Crystal, Symmetry, Case, measured, Theory, Theoretical min. direct gap [eV]
monoclinic ordered Sn0.5Ge0.5O2, No. 14, -, -, HSEsol, 2.367
Sr2TiSnO6, P4/mmm, +3.38% shear strain between [001] and [100], -, HSEsol, 4.537
rhombohedral ordered Sn0.25Si0.75, No. 160, -, -, HSE03, 0.707
monoclinic B4N3P, No. 8, -, -, GFN1-xTB (tight binding), 3.729
cubic ordered Ga0.25Al0.75N, No. 215, -, "Ga0.25Al0.75N (alloy, wurtzite, P63mc): band gap = 5.25 eV (film, 300 K, deep-UV photoluminescence)", r²SCANh, 4.636
Ba2LaTaO6, Pmm2, at 2 GPa, -, HSE06@PBE, 4.847
8H-zinc sulfide, No. 186, -3% biaxial strain in the (0001) plane, "unstrained ZnS (8H, P63mc): band gap = 3.83 eV", HSE06@PBE, 3.420
Ca2PBr, P-6m2, -, -, HSE06@PBE, 2.194
monoclinic NaLaZr2O6, No. 8, -, -, HSE06@PBE, 5.663
tetragonal magnesium tin nitride, No. 115, -, "MgSnN2 (alloy, Fm-3m): band gap = 2.3 eV", PBE, 0.758
trigonal CdHgZnS3, No. 156, -, -, GW (G₀W₀@PBE), 1.048
magnesium metagermanate ilmenite, -, at 6 GPa, "MgGeO3 (Pbca) at ambient pressure: optical gap = 5.68 eV (polycrystal, 295 K, diffuse reflectance)", PBE0@PBE, 6.888
Pb2BiTaS6, C2/m, -, -, HSE06, 1.229
FePI, Pmn21, -2% uniaxial strain along [010], -, GW (G₀W₀@PBE), 0.925
trigonal ScLuO3, No. 156, -, -, PBE, 3.889
orthorhombic Sr2SnZrO6, No. 25, -, -, PBE, 2.944
orthorhombic lead zirconate, No. 38, +1% biaxial strain in the (001) plane, -, HSE06@PBE, 3.946
monoclinic Ge2SiN4, No. 11, -, -, HSE06@PBE, 4.488
indium monotelluride, -, 2D slab, -, GLLB-SC, 2.350
tin selenide, -, "2D slab, -0.75% biaxial strain in its plane", -, PBE, 0.743
BaSrF4, P4/nmm, +1% biaxial strain in the (001) plane, -, PBEsol, 6.730
trigonal Mg2Zn2S3Se, No. 156, -0.8% biaxial strain in the (0001) plane, -, GLLB-SC, 3.311
monoclinic SnSi5C6, No. 8, +0.75% uniaxial strain along [001], -, PBEsol, 2.253
rhombohedral LaSb5O12, No. 166, +0.5% biaxial strain in the (0001) plane, -, PBEsol, 3.275
cubic lithium bismuthide, -, -, -, PBEsol0, 2.264
β-silicon nitride, -, "+1.6% biaxial strain in the (0001) plane, other dimensions held", "unstrained Si3N4 (cubic spinel, Fd-3m): band gap = 4.8 eV (powder, soft X-ray absorption and emission spectroscopy)", HSE06, 6.029
Sn2ScTaO6, P4/mmm, -, -, PBE, 1.664
trigonal ordered In0.5Ga0.5N, No. 156, at 4 GPa, "In0.5Ga0.5N (alloy, wurtzite, P63mc): band gap = 1.75 eV (film, 295 K, optical absorption)", GW (G₀W₀@PBE), 0.927
tetragonal ordered AlP0.8As0.2, No. 82, "+2.4% uniaxial strain along [001], other dimensions held", -, HSE06@PBE, 2.601
rutile GeO2, P42/mnm, +1.12% shear strain between [110] and [001], "unstrained GeO2 (rutile, P42/mnm): band gap = 4.68 eV (10 K, optical absorption)", HSE06@PBE, 3.431
monoclinic In2Al2S3Se, No. 6, -, -, HSE06@PBE, 2.603
rhombohedral Bi2Se3, R-3m, -, "band gap = 0.27 eV (tetradymite, 298 K)", HSE06@PBE, 0.517